{"formula": "tetragonal AgInSnSe4", "sg": "I-4", "lab value": "AgInSnSe4 (alloy, I-42d): thermal conductivity = 0.47 W/(m K) (295 K)", "xc": "r2SCAN meta-GGA", "lowest optical-branch frequency at the BZ center (negative for an imaginary mode) [cm-1]": 43.30, "average lattice thermal conductivity at room temperature [W/m-K]": 2.105, "lattice contribution to the thermal conductivity normal to the c axis at room temperature [W/m-K]": 2.047, "phonon thermal conductivity along the c-axis at room temperature [W/m-K]": 2.221, "directionally averaged lattice thermal conductivity at room temperature without isotope scattering [W/m-K]": 2.119}
{"formula": "tetragonal Mg5ZnO6", "sg": "P-4m2", "case": "at p = 6 GPa", "xc": "DFT (PBEsol)", "lowest optical-branch frequency at the BZ center (negative for an imaginary mode) [cm-1]": 120.4, "average lattice thermal conductivity at room temperature [W/m-K]": 22.25, "lattice contribution to the thermal conductivity normal to the c axis at room temperature [W/m-K]": 21.37, "phonon thermal conductivity along the c-axis at room temperature [W/m-K]": 24.02, "directionally averaged lattice thermal conductivity at room temperature without isotope scattering [W/m-K]": 23.19}
{"formula": "monoclinic PdAu4Sn", "sg": "C2/m", "case": "biaxial ε∥ = +2.25%, (010) plane", "xc": "SevenNet-l3i5 (machine-learned potential)", "lowest optical-branch frequency at the BZ center (negative for an imaginary mode) [cm-1]": 29.95}
{"formula": "rhombohedral InB4NSb4", "sg": "R3m", "xc": "r2SCAN meta-GGA", "lowest optical-branch frequency at the BZ center (negative for an imaginary mode) [cm-1]": 49.85}
{"formula": "tetragonal ordered Mg0.8Zn0.2O", "sg": "I4/mmm", "case": "biaxial ε∥ = -1.2%, (001) plane", "xc": "DFT (PBEsol)", "lowest optical-branch frequency at the BZ center (negative for an imaginary mode) [cm-1]": 134.2, "average lattice thermal conductivity at room temperature [W/m-K]": 22.89, "lattice contribution to the thermal conductivity normal to the c axis at room temperature [W/m-K]": 26.24, "directionally averaged lattice thermal conductivity at room temperature without isotope scattering [W/m-K]": 24.11}
{"formula": "tetragonal ordered Zr0.5Ti0.5PtSi", "sg": "P-4m2", "xc": "MACE-MPA-0+D3(BJ) (machine-learned potential)", "lowest optical-branch frequency at the BZ center (negative for an imaginary mode) [cm-1]": 102.3}
{"formula": "tetragonal In2NiCu", "sg": "P4/mmm", "xc": "DFT (PBEsol)", "lowest optical-branch frequency at the BZ center (negative for an imaginary mode) [cm-1]": 95.10}
{"formula": "rhombohedral Ba3Sc4O9", "sg": "R-3", "case": "biaxial ε∥ = +1.5%, (11-20) plane", "xc": "r2SCAN meta-GGA", "lowest optical-branch frequency at the BZ center (negative for an imaginary mode) [cm-1]": 49.12, "average high-frequency dielectric constant": 4.307, "n_avg (long-wavelength limit, mean over directions)": 2.075}
{"formula": "Sn2F3Cl", "sg": "Cmcm", "xc": "PET-MAD-S 1.6 (machine-learned potential)", "lowest optical-branch frequency at the BZ center (negative for an imaginary mode) [cm-1]": -56.00}
{"formula": "orthorhombic Ca2Co2BSi", "sg": "Immm", "case": "biaxial ε∥ = -1%, (100) plane", "xc": "DFT (PBEsol)", "lowest optical-branch frequency at the BZ center (negative for an imaginary mode) [cm-1]": 95.09}
{"formula": "Sc2ZrTiCu8", "sg": "I4/mmm", "case": "on the lattice of Sc2ZrTiAg8", "xc": "PET-OMat-S (machine-learned potential)", "lowest optical-branch frequency at the BZ center (negative for an imaginary mode) [cm-1]": 37.28}
{"formula": "Mg6S5Se", "sg": "C2/m", "xc": "DFT (PBEsol)", "lowest optical-branch frequency at the BZ center (negative for an imaginary mode) [cm-1]": 127.7, "average high-frequency dielectric constant": 5.715, "average lattice thermal conductivity at room temperature [W/m-K]": 6.294, "directionally averaged lattice thermal conductivity at room temperature without isotope scattering [W/m-K]": 6.415, "n_avg (long-wavelength limit, mean over directions)": 2.390}